In experiments on ZrSeS (alloy, P-3m1), the band gap is 1.32 eV (optical absorption). HSE gives ZrSeS (P21/m) a calculated band gap of 1.29 eV.
HSE predicts that Rb2B12H12 (Fm-3) has a calculated band gap of 6.67 eV.
r²SCAN predicts that double perovskite La2MgGeO6 has a calculated band gap of 4.88 eV.
Experiment gives ZnSiAs2 (I-42d) a band gap of 1.7 eV. HSE predicts that chalcopyrite ZnSiAs2 has a calculated band gap of 1.75 eV.